Computed values

We ran r2SCAN on neutral Au on the Bi site in rhombohedral intermetallic K$_5$AuBi$_2$ (R-3m) (32-atom cell, from the pure elements) and found that its defect formation energy is 2.0 eV.

When tetragonal intermetallic TaRh$_2$Zn (I4/mmm) is calculated with OFR2 (remark: doubtful: it includes the strain energy of another functional's geometry), the energy of formation is -0.6 eV per atom.

When the (100) surface of YNiAl2 (Cmmm) (4.2 Å film) is calculated with r2SCAN, the density of states within about 0.2 eV of the Fermi level is 0.888 states/eV per atom.

We ran SOGGA on Tl substituting for Al in Nb3Al2C (P4132) (1 in 8) and found that its substitution energy is 1.4 eV.

When a Sn dopant on an As site in triclinic Cs$_2$Al$_2$As$_2$O$_9$ (P-1) (1 in 8) is calculated with HSE06 (remark: doubtful: two programs disagree under PBEsol), the substitution energy is 2.7 eV.

We ran PBEsol on Ru5Rh (Cm) and found that its density of states within about 0.2 eV of the Fermi level is 0.836 states/eV per atom.

When a Ce dopant on a Sn site (4-fold site) in rhombohedral Sn$_2$GeSi$_3$N$_8$ (R3m) (1 in 4) is calculated with r2SCAN+rVV10 (remark: doubtful: it includes the strain energy of another functional's geometry), the substitution energy is -1.7 eV.

We ran r2SCAN on a Cu dopant on a Pb site in β-PbO$_2$ (1 in 8) (remark: doubtful: the moment doesn't fit the electron count, so bands are partly filled on this k-mesh) and found that its net spin moment of the cell is 0.531 μB and its largest spin moment on one atom is 0.236 μB.

When trigonal intermetallic PtAg$_2$ (10-11) (P-3m1) (6.9 Å film) is calculated with HSE06 (remark: doubtful: it includes the strain energy of another functional's geometry), the surface energy is 1.3 J/m².

When Zr2Ni7 (C2/m) is calculated with r2SCAN, the volume is 13 Å³ per atom. In the lab, it shows a volume of 12.76 Å³/atom (diffraction).

When a Ni dopant on a Cd site in tetragonal CdIn$_2$O$_4$ (cadmium indium oxide) (I4$_1$/amd) (1 in 4) is calculated with r2SCAN+rVV10 (remark: doubtful: the run may have ended in a false, metastable or unconverged electronic or spin state), the net spin moment of the cell is 2.074 μB and the largest spin moment on one atom is 1.682 μB.

We ran vdW-DF2 on monoclinic CaRuBi$_2$O$_8$ (calcium ruthenium bismuth oxide) (P2/m) and found that its density of states within about 0.4 eV of the Fermi level is 0.462 states/eV per atom.

When tetragonal intermetallic Ta$_3$Au$_2$ (I4/mmm) is calculated with r2SCAN, the density of states within about 0.4 eV of the Fermi level is 0.558 states/eV per atom, the shear modulus (Hill average) is 73.35 GPa, the Young's modulus (Hill average) is 197.2 GPa, the Poisson's ratio (Hill average) is 0.344, the longitudinal speed of sound in a polycrystal is 4.171 km/s and the transverse speed of sound in a polycrystal is 2.034 km/s.

When orthorhombic Ag$_5$Se$_2$S (100) (Imm2) (10.9 Å film) is calculated with HSE06 (remark: doubtful: the cells may differ in a second way, such as a distortion that only some of them made, so their differences needn't come from the stated change), the work function is 5.7 eV.

When PbFCl-type HoSF (100) (3.7 Å film) is calculated with PBEsol, the calculated band gap is 0.3 eV.

We ran PBEsol on Fe5SbAs3 (Imm2) and found that its volume is 14 Å³ per atom.

We ran optB86b-vdW on a Se dopant on an O site (site 1 of 4) in monoclinic GaNbO$_4$ (gallium niobium oxide) (C2/m) (1 in 24) (remark: doubtful: it includes the strain energy of another functional's geometry) and found that its substitution energy is 5.2 eV.

We ran HSE12 on a Co dopant on a Fe site in tetragonal CrFe$_2$AlC (chromium iron aluminum carbide) (P4/mmm) (1 in 12) and found that its density of states within about 0.4 eV of the Fermi level is 0.225 states/eV per atom, its spin polarisation near the Fermi level is -6.73 %, its net spin moment of the cell is 42.03 μB and its largest spin moment on one atom is 2.846 μB.

When a Ca dopant on an Y site in cubic Y$_2$Mo$_2$O$_7$ (yttrium molybdenum oxide) (Fd-3m) (1 in 8) is calculated with HSE06, the density of states within about 0.4 eV of the Fermi level is 0.017 states/eV per atom, the net spin moment of the cell is 15 μB and the largest spin moment on one atom is 1.297 μB.

When monoclinic intermetallic Ca$_2$AgPdZn (C2/c) is calculated with PBEsol, the volume is 22 Å³ per atom.

We ran HSE06 on neutral H at an interstitial site in hexagonal Ti$_6$BP$_2$ (P-62m) (27-atom cell) and found that its density of states within about 0.4 eV of the Fermi level is 0.263 states/eV per atom.

When P substituting for Se (site 4 of 4) in Pt4SSe4Te3 (P1) (1 in 8) is calculated with optPBE-vdW (remark: doubtful: it includes the strain energy of another functional's geometry), the substitution energy is 0.3 eV.

When the (001) face of orthorhombic BaHfSe$_3$ (barium hafnium selenide) (Cmcm) (7.8 Å film) is calculated with r2SCAN, the electron affinity is 3.2 eV.

We ran HSE06 on a neutral vacancy on the N sublattice (site 1 of 3) in hexagonal VW$_5$N$_6$ (vanadium tungsten nitride) (P-6m2) (48-atom cell, from the pure elements) (remark: doubtful: it includes the strain energy of another functional's geometry) and found that its defect formation energy is -0.8 eV.